First-principles data

| Crystal | Space group | System | Method | Remark | Result | lab value |
|---|---|---|---|---|---|---|
| CdZnS2 | P3m1 | - | GGA-PBEsol | - | bulk modulus K 67 GPa | - |
| HfMoSe4 | - | free-standing 2D crystal | GGA-PBE | - | mean nearest-neighbour distance 2.594 Å; vertical distance between the top and bottom atoms 3.415 Å; unit cell dimension a 3.465 Å; length of lattice vector b 6.107 Å; mean distance d_avg of the 6 nearest atoms from the Hf site 2.673 Å | - |
| TlGaAs2 | P4/mmm | on the lattice of TlInAs2 | r²SCAN | - | DOS near EF (about ±0.2 eV) 0.386 states/eV per atom; average band velocity magnitude at EF 8.928 10⁵ m/s | - |
| WS3 | Pm-3m | (111)-plane biaxial strain: +2.4%, cell clamped out of plane | PET-OMAD-S (machine-learned potential) | without LO-TO splitting | highest Γ-point phonon frequency 347 cm^-1 | - |
| Hf2ZrTiO8 | P-42m | +1.2% equibiaxial strain in (001) | HSEsol | - | theoretical lowest direct bandgap 5.090 eV | - |
| Ag3VO4 | P-1 | +3% equibiaxial strain in (001) | GGA-PBEsol | doubtful: it relaxed to a cell whose proportions differ from the given one's by over 8% | volume per atom 14.4 Å³/atom | unstrained Ag3VO4 (C2/c): volume = 14.55 Å³/atom (153 K, diffraction) |
| MnVO3 | R-3 | at 6 GPa | GGA-PBEsol | - | magnetic moment 0.80 μB per atom | - |
| L10 NiFe | P4/mmm | - | EAM (force field) | - | polycrystalline shear modulus in the Voigt-Reuss-Hill approximation 52.95 GPa; Hill Young's modulus EH 140.9 GPa; C11 258.1 GPa; C12 34.39 GPa; C13 123.1 GPa; C33 171.1 GPa | - |
| Ba2ScNbO6 | P4/mmm | under uniaxial strain of +3% in the [110] direction | r²SCAN | - | unit cell dimension a 4.164 Å; lattice constant c 8.250 Å; calculated density 5.908 g/cm³; mean nearest-neighbour distance 2.184 Å; minimum distance from Sc to its nearest neighbors 2.082 Å; first-shell Sc bond distance (max.) 2.195 Å | - |
| rutile SnO2 | - | - | HSE06 | - | theoretical lowest direct bandgap 2.727 eV | band gap = 3.6 eV (n-type) |
| Si2GeSn | P3m1 | under uniaxial strain of +3% in the [11-20] direction | PET-OMat-S (machine-learned potential) | - | E_strained − E_unstrained 6.006 meV atom⁻¹; tension-positive uniaxial stress 2.614 GPa | - |
| Nb4Co7Ge6 | Im-3m | on the lattice of Zr4Co7Ge6 | GGA-PBE | - | DOS near EF (about ±0.4 eV) 0.881 states/eV per atom; spin polarisation of the electronic states near the Fermi level 11.46 %; largest on-site spin moment 0.639 μB | - |
| Sc3InN4 | R-3m | ε = +2.4% along [0001], all other strain components zero | GGA-PBEsol | - | CBM effective mass 0.41 m_e | - |
| InAlP2 | P3m1 | - | GGA-PBEsol | - | transverse acoustic velocity vT in polycrystalline form 3.158 km s⁻¹; Debye temperature derived from elastic moduli 369.8 K | - |
| cubic BN | - | - | r²SCAN | - | theoretical lowest direct bandgap 9.575 eV | BN (hexagonal (layered), P63/mmc): smallest direct gap = 6.42 eV (film, 300 K, photocurrent excitation spectroscopy) |
| TiMoRu3Co3 | P-4m2 | - | MACE-MPA-0 (machine-learned potential) | - | wavenumber of the lowest-lying optical phonon at the Brillouin zone centre (negative if imaginary) 119.6 cm^-1 | - |